Calculated properties

As measured, unstrained Ge (4-layer polytype, P63/mmc) has a highest zone-centre phonon of 299 cm⁻¹ (powder, Raman). At the optB88-vdW level, hexagonal-diamond Ge (+2% uniaxial strain along [1-100], other dimensions held) (remark: without LO-TO splitting) shows a top zone-centre optical mode of 267 cm⁻¹.
According to PBEsol, ZnCdZrSc (P4mm) has an atomic volume of 19.3 Å³/atom.